When the (111) facet of pyrochlore lead pyrotantalate is calculated with r²SCAN, the surface energy per unit area is 0.62 J/m^2.
When Li3ScAt6 in C2/m is calculated with HSE, the theoretical bandgap is 2.81 eV.
We ran a model fitted to full electron-phonon transport (PBEsol, on bands fitted to HSE06's) on WSeS in P-3m1 (carriers: holes) and found that its optimal orientation-averaged p-type S²σ from a model fitted to full e-ph matrix elements is 17 μW/(cm K²).
In the lab, TiO2 (I41/amd) shows a formation enthalpy of -941.4 kJ/mol (anatase). We ran HSE06+D3 on anatase titanium dioxide and found that its E_f is -3.19 eV/atom.
When Cu2HgO4 in I41/a, No. 88 is calculated with r2SCAN+U, the average volume per atom is 11.1 Å3/atom.
We ran r²SCAN on Hf7C5Cl4 in P-3m1, No. 164 and found that its D_calc is 9.34 g/cc, its formation energy with respect to competing phases is 25 meV per atom, its cohesive energy (E_coh) is 6.93 eV/atom and its electronic DOS g(E_F) is 0.43 per eV per atom.
We ran r²SCAN on hafnium molybdate in P213, No. 198 and found that its E_f is -2.55 eV/atom.
When Hg4Fe2In3Cr3O16 in R-3m, No. 166 is calculated with r2SCAN+U, the site magnetic moment (max.) is 4.02 μ_B, the J_s is 0.00 T and the lowest energy among non-FM spin configurations, referenced to FM is -19 meV per magnetic atom.
We ran r2SCAN+rVV10 on the (02-21) facet of KAu3SnSi2Te6 in R3, No. 146 and found that its surface energy per unit area is 0.31 J/m^2.
We ran r²SCAN on CoPdCu2 in P-6m2, No. 187 and found that its incompressibility is 176 GPa.
When Ga5Al5Sb8As2 in P2 is calculated with r2SCANh (remark: without LO-TO splitting), the maximum zone-center phonon frequency (no LO-TO splitting) is 342 cm⁻¹.
We ran r2SCAN+rVV10 on HgAsP in P4322, No. 95 and found that its E_f is 0.04 eV/atom.
When W2AsTe4 in P-3m1, No. 164 is calculated with r2SCAN+rVV10 (remark: with spin-orbit coupling), the formation energy with respect to competing phases is 38 meV per atom.
We ran r²SCAN on the (100) facet of GeSi3C4 in Pmc21, No. 26 and found that its surface energy per unit area is 2.69 J/m^2.
When the (10-11) facet of aluminum perrhenate in R3m, No. 160 is calculated with r²SCAN (remark: may be polar), the surface energy per unit area is 0.27 J/m^2.
When germanium selenide in P63mc, No. 186 is calculated with HSEsol, the high-frequency dielectric constant is 6.18, the lowest zone-centre optical mode frequency is -9 cm⁻¹ and the ω_max(Γ) with LO–TO splitting is 292 cm⁻¹.
In the lab, TaVO5 (Pnma) shows a volume of 16.19 Å³/atom (diffraction). When TaVO5 in P4/n, No. 85 is calculated with r2SCAN+rVV10, the average volume per atom is 12.6 Å3/atom.
When Zr6CCl12 in R-3, No. 148 is calculated with HSE, the absolute Raman efficiency of the dominant line above 50 cm⁻¹ at the HSE06 level is 2956.9 10⁻⁹ per cm and steradian, the total Raman scattering efficiency above 50 cm⁻¹ (HSE06, LO modes excluded) is 11783.9 10⁻⁹ per cm and steradian, the strongest-peak-to-total Raman area ratio A_peak/A_total (HSE06) is 25 % and the highest Γ-point phonon frequency without LO–TO splitting (HSE06) is 697 cm⁻¹.
When BeAl2SiO6 in P42/nmc, No. 137 is calculated with r²SCAN, the theoretical bandgap is 6.75 eV.
When LaCoGe in P4/nmm, No. 129 is calculated with r²SCAN, the D_calc is 7.07 g/cc, the formation energy with respect to competing phases is 37 meV per atom, the cohesive energy (E_coh) is 4.78 eV/atom and the electronic DOS g(E_F) is 0.44 per eV per atom.
We ran r²SCAN on W6RuPt in Pm-3, No. 200 and found that its total magnetic moment per atom is 0.00 μB/atom.
We ran HSE on MnGe2O6 in P42/mnm, No. 136 and found that its theoretical direct band gap is 3.20 eV and its theoretical electronic band gap E_g with SOC included is 3.00 eV.
We ran r2SCAN+rVV10 on the (110) facet of TlGeTe2 in P21/c, No. 14 and found that its surface energy per unit area is 0.21 J/m^2.
We ran r2SCAN's bands fitted to HSE06's (with spin-orbit coupling) on Sr2PtAs2 in Cmc21, No. 36 (temperature: 600, bands: hse06, carriers: holes, doping: 19) and found that its SOC-included HSE06 gap of the input bands is 1.07 eV.
We ran r²SCAN on Sc2N4Te in Fd-3m, No. 227 and found that its total magnetic moment per atom is 0.00 μB/atom.
When the (01-12) facet of BePtO3 in R-3c, No. 167 is calculated with r²SCAN, the surface energy per unit area is 1.82 J/m^2.
Experimentally, KMg3AlSi3O10(OH)2 (phlogopite, C2/m) has a density of 2.8 g/cm³ (single crystal, natural mineral sample). We ran r²SCAN on KMg3AlSi3O10(OH)2 in P1 and found that its D_calc is 2.77 g/cc, its formation energy with respect to competing phases is -10 meV per atom and its cohesive energy (E_coh) is 5.64 eV/atom.
When the (10-10) facet of neodymium indate in P63cm, No. 185 is calculated with r2SCAN+rVV10, the surface energy per unit area is 1.28 J/m^2.
We ran GGA-PBEsol on Al2WCN2 in P3m1 and found that its total magnetic moment per atom is 0.00 μB/atom.
When MgGe3Te4 in R-3m is calculated with r2SCAN+rVV10, the D_calc is 5.93 g/cc, the formation energy with respect to competing phases is 65 meV per atom and the cohesive energy (E_coh) is 3.25 eV/atom.
We ran phonons alone in r2SCAN, at 300 K on Sc3SiB5 in Amm2, No. 38 and found that its electronic mean free path ℓ at room temperature from r²SCAN, with any spin–orbit coupling correction included is 12.4 nm and its phonon-limited electrical resistivity at room temperature (r2SCAN, including any spin-orbit correction) is 11.30 μΩ-cm.
When MgZn2BeTe4 in I-4, No. 82 is calculated with MPB, on r2SCAN with the gap of HSE06, the smallest distance between the centers of two waveguides for 633 nm light is 630 nm.